Calculated properties

With TM, we obtain for Ni2In-type Mg2Sn a volume of 22.8 Å³ per atom. Measurements on Mg2Sn (Fm-3m) find a volume of 25.80 Å³/atom (diffraction).

With DFT-r2SCAN, we obtain for Ti4Mo3Pt in No. 47 an electron-phonon coupling constant λ of 0.751 and an electrons' mean free path at 300 K of 3.220 nm.

Calculations on ordered LiBa0.5Sr0.5P in No. 164 with DFT-PBEsol (remark: doubtful) yield a static dielectric constant of 28.7.

With DFT-HSE06, we obtain for Ba2Ag2SeTeF2 in No. 99 a calculated smallest direct gap of 2.205 eV.

With DFT-PBEsol, we obtain for SrMgNH in No. 160 a lowest optical phonon at the zone centre (negative if imaginary) of 167.9 cm⁻¹, a mean electronic relative permittivity of 6.157 and a long-wavelength refractive index (mean over directions) of 2.481.

With DFT-HSE06, we obtain for ScCu4Au in No. 216 a bulk modulus of 125 GPa.

Calculations on YNi4Cu in No. 216 with DFT-r2SCAN yield a formation energy of -0.23 eV per atom.

Calculations on K4Na2AsBi in No. 187 with DFT-r2SCAN yield a formation energy of -0.51 eV per atom.

Calculations on KMgCuSe2 in No. 13 with DFT-PBEsol yield a shear modulus (Hill average) of 8.16 GPa, a Young's modulus (Hill average) of 21.54 GPa, a Poisson's ratio (Hill average) of 0.320, a longitudinal speed of sound in a polycrystal of 2.884 km/s and a transverse speed of sound in a polycrystal of 1.483 km/s.

Calculations on Ga3AlSb4 in P-43m (at 8 GPa) with DFT-PBEsol yield a calculated smallest direct gap of 0.657 eV.

Calculations on ordered Mg0.2Zn0.8S0.4Se0.6 in No. 160 with r2SCAN+rVV10 yield a mean electron effective mass of 0.16 electron masses.

With DFT-HSE06, we obtain for BaNi3Ag2 in No. 191 (remark: doubtful: a missing or small moment may come from starting with too little spin, or none; without LO-TO splitting) a highest zone-center phonon frequency of 230 cm⁻¹.

Calculations on RhIr2Mg3 in No. 123 (using the RhNi2Mg3 cell parameters) with TPSS yield a density of states within about 0.2 eV of the Fermi level of 0.695 states/eV per atom.

Calculations on Pb4Bi2O in No. 139 with vdW-DF-cx yield a formation energy of -0.27 eV per atom.

With DFT-r2SCAN, we obtain for ordered InP0.5As0.25Sb0.25 in No. 111 a lattice constant a of 6.115 Å, a lattice constant c of 6.128 Å, a density of 5.203 g/cm³ and a mean distance to the nearest neighbour of 2.623 Å.

Calculations on Ti3S2Se3Te in P3m1 (+5.4% shear strain between [11-20] and [1-100]) with DFT (LDA) yield a density of states within about 0.2 eV of the Fermi level of 0.384 states/eV per atom, an energy relative to the unstrained cell of 8.253 meV/atom and a shear stress of 2.298 GPa.

Calculations on TiWNbC3 in No. 156 with HISS yield a bulk modulus of 354 GPa.

With DFT-HSE06, we obtain for IrPt3Si8 in No. 221 a lowest optical phonon at the zone centre (negative if imaginary) of 108.6 cm⁻¹.

With DFT-PBEsol, we obtain for ordered Mg0.25Zn0.75O in No. 6 (remark: without LO-TO splitting) a highest zone-center phonon frequency of 543 cm⁻¹.

Calculations on ScGaAlN3 in No. 156 (uniaxially strained by -0.5% along [1-100]) with DFT-PBEsol (remark: without LO-TO splitting) yield a highest zone-center phonon frequency of 704 cm⁻¹.

Calculations on SrZn2O3 in No. 71 with DFT-PBEsol yield a lowest optical phonon at the zone centre (negative if imaginary) of 85.39 cm⁻¹, a mean electronic relative permittivity of 4.649 and a long-wavelength refractive index (mean over directions) of 2.156.

Calculations on LiNbRhTl in No. 216 with DFT-PBEsol yield a lowest optical phonon at the zone centre (negative if imaginary) of 154.1 cm⁻¹, a mean lattice thermal conductivity at 300 K of 8.553 W/(m K), a mean lattice thermal conductivity at 300 K with a single isotope of each element of 8.587 W/(m K) and a birefringence (extraordinary less ordinary index) of 0.000.

Calculations on MoAs2 in C2/m (at 20 GPa) with optPBE-vdW yield a calculated band gap of 0.00 eV. Experimentally, MoAs2 (C2/m) at ambient pressure has a band gap of 0 eV (a metal, no gap).

Calculations on ScZrW4 in No. 216 (biaxially strained by -2.25% in the (111) plane) with PET-OMAD-S (machine-learned potential) yield a lowest optical phonon at the zone centre (negative if imaginary) of 137.5 cm⁻¹.